Calculated properties

At the MACE-MPA-0 (machine-learned potential) level, FeNi2Sn3 (space group Cmmm) shows an E_form of -0.13 eV/atom.
At the PBE+D3(BJ) level, Nb2SSe3 (space group P-3m1) (remark: doubtful) shows a DOS within ~0.4 eV of EF of 0.700 states/eV per atom.
At the DFT (PBE) level, Mo3Ni5B2 (space group P4/mbm) shows a maximum local spin moment of 0.000 μ_B.
According to DFT (PBE), HfTiTaN3 (space group P3m1) (remark: doubtful: it includes the strain energy of another functional's geometry) has an E_form of -1.42 eV/atom.
According to DFT (PBEsol), InSc3N4 (space group C2/m) has a ρ of 5.497 g/cm^3, a ⟨dNN⟩ of 2.221 Å, a lattice parameter a of 10.56 Å, a cell length b of 3.206 Å, a c of 5.532 Å and a conventional-cell β of 99.73 degrees.
At the GFN1-xTB (tight binding) level, a sheet of NbWS4 (-1.5% biaxial strain in its plane) (remark: without LO-TO splitting) shows a highest phonon wavenumber at q = 0 (without LO–TO splitting) of 426 1/cm.
According to DFT (PBE), Al2CS (space group R3m) (-1% biaxial strain in the (0001) plane) has a volume of 15.5 Å^3/atom.
At the DFT (PBE) level, GeSi3 (space group P3m1) shows a frequency of the lowest Γ-point optical mode (negative values denote imaginary frequencies) of 86.05 1/cm.
Measurements on SrTiO3 (cubic perovskite, Pm-3m) find a bulk modulus of 177 GPa (resonant ultrasound spectroscopy). At the MACE-MPA-0 (machine-learned potential) level, strontium titanium trioxide (space group R3m) shows a bulk elastic modulus of 130 GPa.
At the DFT (PBEsol) level, LiBiHfTiO6 (space group F-43m) (remark: without LO-TO splitting) shows a highest phonon wavenumber at q = 0 (without LO–TO splitting) of 897 1/cm.
According to DFT (PBE), Fe2PtCo (space group Pmmm) has a magnetic moment per atom of 1.91 μ_B/atom.
According to PET-OMat-S (machine-learned potential), Pb6C5Ge (space group Cm) has a bulk elastic modulus of 69 GPa.
According to DFT (LDA), MgTlH3 (space group Pm-3m) has a calculated Eg (direct) of 2.840 eV.
At the PBE+D3(BJ) level, Ga4Se3S (space group P3m1) shows a bulk elastic modulus of 32 GPa.
According to DFT (PBEsol), MgZn6O7 (space group C2/m) (+2.4% uniaxial strain along [010]) (remark: doubtful) has a hole eff. mass (directional harmonic avg.) of 0.924 m₀.
At the MACE-MPA-0+D3(BJ) (machine-learned potential) level, In2CrO6 (space group P-31m) (+1.5% uniaxial strain along [0001]) (remark: without LO-TO splitting) shows a highest phonon wavenumber at q = 0 (without LO–TO splitting) of 576 1/cm.
At the mBJ level, Pb2SrTi3O9 (space group Amm2) (on the lattice of Ba2SrTi3O9) shows an effective mass of electrons of 1.05 m₀.
At the DFT (PBEsol) level, PtPd4CoSi3 (space group Pm) (+4.5% shear strain between [001] and [010]) shows a DOS within ~0.2 eV of EF of 0.471 states/eV per atom, a spin polarisation in the vicinity of the Fermi level of -40.13 %, a maximum local spin moment of 0.818 μ_B, an energy relative to the unstrained structure of 9.153 meV per atom and a shearing stress (τ) of 4.773 GPa.
According to CHGNet 0.3.0 (machine-learned potential), ZrOHCl (space group Pmm2) (+1.6% biaxial strain in the (001) plane, other dimensions held) (remark: doubtful: it relaxed to a cell whose proportions differ from the given one's by over 8%) has an energy relative to the unstrained structure of 2.363 meV per atom and a mean biaxial stress (tension positive) of 1.753 GPa.
Experiment gives unstrained MnHg (Pm-3m) an ordered moment of 3.7 μB (powder, for Mn, neutron diffraction). At the DFT (LDA) level, CsCl-type MnHg (space group Pm-3m) (+3% biaxial strain in the (111) plane, other dimensions held) shows a DOS within ~0.4 eV of EF of 0.714 states/eV per atom and a maximum local spin moment of 3.830 μ_B.
At the DFT (PBEsol) level, GaAl5P6 (space group Cm) (-1.6% uniaxial strain along [010]) shows a hole eff. mass (directional harmonic avg.) of 0.316 m₀, an energy relative to the unstrained structure of 2.098 meV per atom and an axial stress under uniaxial loading (tensile positive) of -2.069 GPa.
At the PET-OMAD-S (machine-learned potential) level, L12 Pt3Sn (space group Pm-3m) shows an aggregate compressional wave velocity VP of 3.967 km/s, a transverse sound velocity vt of the polycrystalline aggregate of 1.831 km/s and a Debye temperature ΘD from the average sound velocity of 243.5 K.
According to PET-OMat-S (machine-learned potential), TaSi4C5 (space group P3m1) has a bulk elastic modulus of 201 GPa.
According to WC, Na2GeO3 (space group Cmc21) (+3% biaxial strain in the (001) plane, other dimensions held) has a hole eff. mass (directional harmonic avg.) of 3.247 m₀.
According to DFT (PBEsol), Fe2CoNi5 (space group P4/mmm) has a lattice parameter a of 4.905 Å, a c of 3.524 Å, a ρ of 9.089 g/cm^3 and a ⟨dNN⟩ of 2.450 Å.
According to GW (G₀W₀@PBE), LiNbO3-type zinc metagermanate has a calculated Eg (direct) of 3.622 eV.
In experiments on unstrained BaTiO3 (Amm2), the volume is 12.87 Å³/atom (diffraction). According to rigid-ion Morse (force field), barium metatitanate (space group Amm2) (-3% biaxial strain in the (001) plane) (remark: doubtful) has a volume of 12.3 Å^3/atom.
According to PET-MAD-S 1.6 (machine-learned potential), KPb2PCl2 (space group P-6m2) (at 8 GPa) (remark: without LO-TO splitting) has a highest phonon wavenumber at q = 0 (without LO–TO splitting) of 277 1/cm.
At the DFT (PBE) level, Cd2Ge2SSeTe2 (space group Pmm2) shows a volume of 26.7 Å^3/atom.
According to DFT (PBE), L12 PtCu3 has a DOS within ~0.2 eV of EF of 0.436 states/eV per atom, a Fermi-surface average of vF of 5.978 10⁵ m/s, an isotropic shear modulus μ (Hill approximation) of 55.24 GPa, a Young's modulus (Voigt–Reuss–Hill average) of 149.4 GPa, an elastic stiffness c11 of 208.9 GPa and an elastic stiffness c12 of 148.0 GPa.
At the PBE0 level, AgAuBr2 (space group P3m1) (remark: doubtful: the step to a band edge, which was taken from another method's bands, may not hold here) shows a calculated electronic band gap of 1.61 eV.
At the MACE-MPA-0 (machine-learned potential) level, In6GeS (space group P-6m2) (at 1.5 GPa) shows a volume of 29.6 Å^3/atom.